Computed values

HISS run on AlB₂AsPSb [No. 8] finished: mean atomic volume = 17 A^3/atom
mBEEF run on Lu₂NbPO₈ [No. 111] finished: electron effective mass = 2.55 m0
HSE06 run on SrSnS₃ [No. 167] finished: calculated Eg^dir = 1.035 eV
PET-OMat-S (machine-learned potential) run on PdTe2 [P-3m1], -2.25% uniaxial strain along [0001] finished: strain-induced change in total energy = 2.373 meV/atom, uniaxial stress (tension positive) = -1.272 GPa
LDA run on MgLaNi₂Ga₂ [No. 12] finished: density of states within about 0.4 eV of the Fermi energy = 0.635 states/eV per atom
HSE06 run on LaTiPt₂Al [No. 119] finished: density of states within about 0.2 eV of the Fermi energy = 0.780 states/eV per atom
HSE06 run on TiTa₂SiC₄ [No. 156] finished: density of states within about 0.2 eV of the Fermi energy = 0.169 states/eV per atom, Hill shear modulus = 87.93 GPa, modulus of elasticity (Hill average) = 231.4 GPa, elastic stiffness coefficient c11 = 355.5 GPa, elastic stiffness coefficient c12 = 133.7 GPa, elastic stiffness coefficient c13 = 134.5 GPa
r2SCAN run on ZrCuSn [No. 186], (0001) plane strained biaxially by +0.5% finished: perpendicular strain ε⊥ along the (0001) normal = -0.441 %
PBEsol run on PbCdSSe [No. 156] (remark: doubtful) finished: c-axis component of the lattice thermal conductivity tensor at 300 K = 1.957 W/(m K)
HSE06 run on YScIn₂N₄ [No. 99], -1% axial strain in the [001] direction finished: calculated Eg^dir = 1.748 eV
PET-OMAD-S (machine-learned potential) run on GaAlB₂Sb₄ [No. 38] finished: mean atomic volume = 23 A^3/atom
optB88-vdW run on HfZrTiTe₆ [No. 149] finished: calculated band-gap energy = 0.0 eV
SevenNet-0+D3(BJ) (machine-learned potential) run on Ca2BiSbO6 [C2/m] finished: E_f = -2.2 eV/atom
DD-RSH-CAM run on chalcopyrite cadmium germanium diphosphide [No. 122], -1.5% axial strain in the [001] direction finished: calculated Eg^dir = 1.651 eV [measured: unstrained CdGeP2 (I-42d): band gap = 1.8 eV]
r2SCAN run on TiV₂Mo [No. 216] finished: calculated band-gap energy = 0.0 eV
PBEsol run on Ba₂Sr₂Ti₂Se₇S [No. 1] finished: E_f = -1.7 eV/atom
PBEsol run on ordered Sr₀.₇₅Ca₀.₂₅Hg₂ [No. 8] finished: average bond length from Ca to its 14 closest atoms = 3.452 Å, average bond length from Sr to its 14 closest atoms = 3.470 Å
LDA run on V₂CO [No. 160] finished: E_f = -1.4 eV/atom
r2SCAN run on Cd5SSeTe3 [R3m] finished: reciprocal of the direction-averaged inverse hole effective mass = 0.236 m0
PET-OMat-S (machine-learned potential) run on ordered W₁.₅Mo₁.₅Rh [No. 115] finished: incompressibility = 269 GPa
r²SCAN+SOC run on ordered Sn₀.₄Si₀.₂Ge₀.₄ [No. 160], at 8 gigapascals finished: density of states within about 0.2 eV of the Fermi energy = 0.107 states/eV per atom
PBEsol run on IrPt4 [I4/m], -1% uniaxial strain along [110] (remark: without LO-TO splitting) finished: highest Γ-point phonon frequency = 184 cm⁻¹
r2SCAN run on SnSi11 [P-4m2] finished: minimum optical phonon frequency ω_min at the Γ point (imaginary modes negative) = 71.09 cm⁻¹, κl,avg (300 K) = 52.74 W/(m K), 300 K lattice thermal conductivity (LTC) transverse to the c axis = 66.18 W/(m K), c-axis component of the lattice thermal conductivity tensor at 300 K = 25.86 W/(m K), isotopically pure lattice thermal conductivity κ_pure at 300 K, averaged over x, y and z = 57.09 W/(m K)
rVV10 run on 1T-hafnium(IV) selenide, (0001) plane strained biaxially by -3.6% finished: strain-induced change in total energy = 29.50 meV/atom, half-trace of the in-plane stress tensor (compression negative) = -5.267 GPa
r2SCAN run on CdZn₃S₃Te [No. 156], at 2 gigapascals (remark: without LO-TO splitting) finished: highest Γ-point phonon frequency = 345 cm⁻¹
r2SCAN run on LaCu2InO4 [P-3m1], +1.5% biaxial strain in the (0001) plane finished: calculated Eg^dir = 0.830 eV
PBEsol run on ZrAl₂Ga [No. 139] (remark: without LO-TO splitting) finished: highest Γ-point phonon frequency = 305 cm⁻¹
rMS-RPBEl run on YCo4Ga [F-43m], -3% uniaxial strain along [001] finished: density of states within about 0.2 eV of the Fermi energy = 1.065 states/eV per atom, spin polarisation in the vicinity of the Fermi level = -47.23 %, largest on-site spin moment = 1.449 μB, strain-induced change in total energy = 1.208 meV/atom, uniaxial stress (tension positive) = -0.527 GPa [measured: unstrained YCo4Ga (alloy, P6/mmm): ordered moment = 1.6 μB (for Co, 2 K, powder neutron diffraction)]
PET-OMat-S (machine-learned potential) run on MoSi2-type Zr2Pd [I4/mmm] finished: E_f = -0.5 eV/atom
PBEsol run on AuCd₂GaO₄ [No. 121] (remark: without LO-TO splitting) finished: highest Γ-point phonon frequency = 621 cm⁻¹
PET-OMAD-S+D3(BJ) (machine-learned potential) run on BeCdHgTe₃ [No. 8] finished: minimum optical phonon frequency ω_min at the Γ point (imaginary modes negative) = 27.11 cm⁻¹, κl,avg (300 K) = 1.730 W/(m K), isotopically pure lattice thermal conductivity κ_pure at 300 K, averaged over x, y and z = 1.742 W/(m K)
PBEsol run on ScAlSi₂O₇ [No. 5] finished: electron effective mass = 1.47 m0